[r2SCAN] TiSn2Se6, In substituting for Sn in a sheet, 1 in 6: work function Φ = 6.16 eV
[PBE] In2Al3Sb5 (Cm), neutral In interstitial, 30-atom cell, from the pure elements (remark: doubtful): defect formation energy = 1.90 eV
[MACE-MPA-0 (machine-learned potential)] Co (Fm-3m, no. 225): mean atomic volume = 10.9 A^3/atom; vs lab value: volume = 11.13 Å³/atom (291 K, diffraction)
[PET-OMAD-S (machine-learned potential)] ScGe (Cmcm): mean atomic volume = 18.5 A^3/atom
[HSE06@PBE] Tl2AlInSe4 (I-42m), (100) surface, 12.0 Å film: E_vac − E_VBM = 6.25 eV
[LDA] P1 S5 Se2 W4 (Cm, no. 8), dopants on mutually distant sites: calculated max. energy gap near EF = 0.428 eV, calculated energy gap between occupied and unoccupied states = 0.000 eV
[LDA] Ga2 In1 S1 Se2 (Cm, no. 8), sheet, N = 2 layers (remark: doubtful): E_vac − E_VBM = 5.81 eV
[PBEsol] VNbC2 (R-3m): D(E) averaged from about 0.2 eV below to about 0.2 eV above EF = 0.443 states/eV per atom, ⟨vF⟩ = 4.781 10⁵ m/s
[SevenNet-l3i5 (machine-learned potential)] Cd1 Cl3 Cs2 F1 (I4mm, no. 107): highest Γ-point phonon frequency of the simulation cell = 307.7 cm⁻¹
[PBEsol] θ-Al2O3 (C2/m), neutral Al vacancy (4-fold site), 30-atom cell: average outward relaxation of the first-neighbor shell around the defect = 0.099 Å, maximum atomic displacement in the host lattice = 0.138 Å
[PBEsol] O6 Sr2 Ta1 Ti1 (P4/mmm, no. 123): D(E) averaged from about 0.4 eV below to about 0.4 eV above EF = 0.200 states/eV per atom
[LDA] B1 Fe1 Ni1 (Fmmm, no. 69), (110) surface plane, 5.3-Å-thick slab (remark: doubtful: it includes the strain energy of another functional's geometry): E_surf = 3.28 J/m2
[revPBE] orthorhombic NiGe (Pnma), (001) surface, 11.5 Å film: work function Φ = 4.24 eV
[EAM (force field)] Ag (Fm-3m), (001) surface, 6.1 Å film: E_surf = 0.97 J/m2; vs lab value: Ag (Fm-3m): mean surface energy = 1.14 J/m²
[HSE06] Si2N2O (Cmc21), (010) surface, 11.0 Å film: calculated smallest valence-to-conduction band gap at the same k-point = 4.741 eV
[RPBE] Co3 Fe2 Ni1 O8 (R-3m, no. 166) (remark: doubtful: it includes the strain energy of another functional's geometry): energy relative to the composition-weighted average of FeNi2O4 and FeCo2O4 in their Fd-3m forms = -60.59 meV per atom
[PBEsol] Au3 Cu3 Ni2 (P2/m, no. 10): calculated band-gap energy = 0.00 eV
[r2SCAN] A15 Ti3Sb (remark: doubtful: the average over energy may be far from the value at the Fermi level itself, and can even change the other way): D(E) averaged from about 0.4 eV below to about 0.4 eV above EF = 1.379 states/eV per atom
[PET-OMat-S (machine-learned potential)] ordered W0.25Mo0.75Te2 (P-6m2, no. 187), neutral Te-site vacancy (V_Te) (site 4 of 4), pure-element reservoirs, 36-atom supercell (remark: doubtful: it includes the strain energy of another functional's geometry): defect formation energy = 2.69 eV
[PET-OMAD-S (machine-learned potential)] Pb2Sn2S3Se3 (C2/m), sheet, 1 layer (remark: doubtful: it includes the strain energy of another functional's geometry): E_form = -0.31 eV/atom
[PBE] hexagonal Na3P, (0001) surface plane, 8.8-Å-thick slab: CBM depth below vacuum = 2.17 eV
[PBE] As1 Ga1 In2 Sb2 (Imm2, no. 44), (010) surface plane, 20.2-Å-thick slab: work function Φ = 4.49 eV
[PBEsol] La1 O6 Y3 (P3m1, no. 156), neutral Y-site vacancy (V_Y) (site 2 of 3), pure-element reservoirs, 30-atom supercell: defect formation energy = 13.30 eV
[HSE06@PBE] GeO2, (001) film, about 7 Å thick, with Hf for the outermost Ge: CBM depth below vacuum = 2.12 eV
[PBEsol] rock-salt TiC (Fm-3m, no. 225): a = 4.293 Å; vs lab value: a = 4.32 Å
[PBE] ordered HgTe0.75Se0.25 (P-43m, no. 215): mean atomic volume = 35.4 A^3/atom
[PBE] In3P2Sb (P3m1), Bi substituting for Sb, 1 in 4: a = 4.381 Å, unit cell dimension c = 10.79 Å, ⟨dNN⟩ (dopant site, 4-fold coordination) = 2.866 Å, volume change per atom = 0.846 %
[revTPSS] Al1 Mg3 Pt2 (Fd-3m, no. 227), Au-on-Pt substitution (Au_Pt), 1/8 substitution (remark: doubtful: it includes the strain energy of another functional's geometry): ΔE_sub = 0.89 eV
[PBE] As2 Ga6 P3 Sb1 (P3m1, no. 156), S-on-As substitution (S_As) (site 1 of 2), 1/6 substitution: a = 4.037 Å, unit cell dimension c = 19.82 Å, ⟨dNN⟩ (dopant site, 4-fold coordination) = 2.506 Å, volume change per atom = 0.046 %
[optB86b-vdW] Al1 N1, (10-10) surface plane, 13.6-Å-thick slab (remark: doubtful: it includes the strain energy of another functional's geometry): E_surf = 2.52 J/m2
[r2SCAN+D3(BJ)] CsCl-type CaTl, Hf-on-Ca substitution (Hf_Ca), doped with 12.5% hafnium (remark: doubtful): D(E) averaged from about 0.4 eV below to about 0.4 eV above EF = 0.490 states/eV per atom
[LDA] Ag1 Cu1 Sn1 (I4/mmm, no. 139), (001) surface plane, 19.2-Å-thick slab: D(E) averaged from about 0.2 eV below to about 0.2 eV above EF = 0.330 states/eV per atom